First-principles data

Crystal; Space group; Case; Theory; Volume [Å³/atom]; lab value
CsAgF3 perovskite; I4/mcm; (001) biaxial strain, ε = +4.5%; MACE-MPA-0 (machine-learned potential); 19.8; unstrained CsAgF3 (I4/mcm): volume = 17.94 Å³/atom (diffraction)
HgZnSe2; R3m; -; PET-OMat-S (machine-learned potential); 27.1; -
Ga3PAs2; P6_3mc; (10-10) biaxial strain, ε = -0.8%; PET-MAD-S 1.6 (machine-learned potential); 21.7; -
ordered Cs0.5Rb0.5; P4/mmm; (001) biaxial strain, ε = -1.2%; optB86b-vdW; 93.0; -
BaMnSb2; I4/mmm; pressurized to 8 GPa; PET-OMat-S (machine-learned potential); 25.3; BaMnSb2 (I4/mmm) at ambient pressure: volume = 31.22 Å³/atom (diffraction)
PtCoOSe; R3m; -; PET-MAD-S 1.6 (machine-learned potential); 13.6; -
hexagonal CsMgCl3; P63/mmc; -; GGA-PBE; 30.1; -
ZrSn3S8; R-3m; -; PET-OMAD-S (machine-learned potential); 23.0; -
CoCuC2; Amm2; -; GGA-PBE; 8.7; -
ordered Mg0.5Zn0.5O; P3m1; -; LAK; 12.1; -
4H-silicon carbide; -; (0001) biaxial strain, ε = -4.5%; Vashishta (force field); 9.7; unstrained SiC (R3m): volume = 10.36 Å³/atom (diffraction)
CsBa2PBr2; P-6m2; -; SevenNet-l3i5 (machine-learned potential); 41.5; -
Ba2LiScO4; P4/mmm; -; GGA-PBEsol; 16.9; -
antimony triiodide; P6_3; -1.2% axial strain in the [11-20] direction; rev-vdW-DF2; 40.8; unstrained SbI3 (R-3): volume = 42.20 Å³/atom (diffraction)
ordered Hf0.5Zr0.5N; P4/mmm; pressurized to 9 GPa; SevenNet-0 (machine-learned potential); 11.6; -
PdPtGeSi; P4mm; -; GGA-PBEsol; 14.9; -